1. defect chalcopyrite manganese thiogallate, under biaxial strain of -3% in the (001) plane: DFT-HSE06 lowest optical phonon at the zone centre (negative if imaginary) 102.8 cm⁻¹
2. Co3GeAl2 in P4/mmm: DFT-PBEsol lowest optical phonon at the zone centre (negative if imaginary) 125.1 cm⁻¹
3. tetradymite-type Hf2PTe2 in R-3m: rVV10 lowest optical phonon at the zone centre (negative if imaginary) 64.19 cm⁻¹
4. SAt in P-1, same cell size and shape as SeAt: PET-MAD-S 1.6+D3(BJ) (machine-learned potential) (remark: doubtful: it relaxed to a cell whose proportions differ from the given one's by over 8%) lowest optical phonon at the zone centre (negative if imaginary) 40.76 cm⁻¹
5. Mg2Zn2SeTe3 in P-4m2: DFT (LDA) lowest optical phonon at the zone centre (negative if imaginary) 37.34 cm⁻¹
6. germanium diselenide in I-42d: DFT-PBEsol lowest optical phonon at the zone centre (negative if imaginary) 46.59 cm⁻¹, mean electronic relative permittivity 8.171, long-wavelength refractive index (mean over directions) 2.859, birefringence (extraordinary less ordinary index) 0.098; vs experimental value: GeSe2 (phase not stated): refractive index = 2.83 (at 589 nm, middle principal value)
7. MgGa2SiN4 in I-42m: DFT-PBEsol lowest optical phonon at the zone centre (negative if imaginary) 204.7 cm⁻¹, mean electronic relative permittivity 5.192, long-wavelength refractive index (mean over directions) 2.279, birefringence (extraordinary less ordinary index) 0.021
8. HfNb2N in P4/nmm: HSE12s lowest optical phonon at the zone centre (negative if imaginary) 75.71 cm⁻¹
9. Pt9Al2Ga in P-3m1: DFT-r2SCAN lowest optical phonon at the zone centre (negative if imaginary) 36.61 cm⁻¹
10. BaMg4Ge2Si in P4/mmm: HSE12 lowest optical phonon at the zone centre (negative if imaginary) 78.27 cm⁻¹
11. Nb4Ta3Mo2 in P-3m1: DFT-r2SCAN lowest optical phonon at the zone centre (negative if imaginary) 79.44 cm⁻¹
12. PbVO2H in P4/mmm: SOGGA (remark: not the ground state; doubtful) lowest optical phonon at the zone centre (negative if imaginary) 81.35 cm⁻¹
13. Pd3Zn in Pm-3m: DFT-PBEsol lowest optical phonon at the zone centre (negative if imaginary) 140.6 cm⁻¹
14. chalcopyrite CuGaS2 in I-42d: DFT-PBEsol lowest optical phonon at the zone centre (negative if imaginary) 83.63 cm⁻¹, mean lattice thermal conductivity at 300 K 14.68 W/(m K), lattice thermal conductivity across the c axis at 300 K 14.28 W/(m K), lattice thermal conductivity along the c axis at 300 K 15.47 W/(m K), mean lattice thermal conductivity at 300 K with a single isotope of each element 14.82 W/(m K); vs experimental value: thermal conductivity = 9.3 W/(m K) (295 K)
15. rhombohedral tricalcium silicate, +1% strain applied along the [0001] axis: DFT-PBEsol lowest optical phonon at the zone centre (negative if imaginary) 73.97 cm⁻¹, mean electronic relative permittivity 3.273, long-wavelength refractive index (mean over directions) 1.809, birefringence (extraordinary less ordinary index) 0.004; vs experimental value: unstrained Ca3SiO5 (hatrurite, R3m): refractive index = 1.723 (at 589 nm, in the basal plane), size of the birefringence = 0.006 (at 589 nm, approximate value, natural mineral)
16. titanium dioxide(B), ε = +1% along [010], all other strain components zero: DFT-PBEsol lowest optical phonon at the zone centre (negative if imaginary) 109.4 cm⁻¹, mean electronic relative permittivity 6.096, long-wavelength refractive index (mean over directions) 2.469; vs experimental value: unstrained TiO2 (phase not stated): refractive index = 2.5 (white pigment); unstrained TiO2 (rutile, P42/mnm): electronic permittivity = 7.33 (low temperature)